Computed values

Calculations on GeBi2Te4 (R-3m) with r²SCAN+rVV10 yield an a of 4.330 Å and a cell length c of 42.05 Å. As measured, GeBi2Te4 (R-3m) has a = 4.318, c = 41.217 Å (300 K, powder XRD).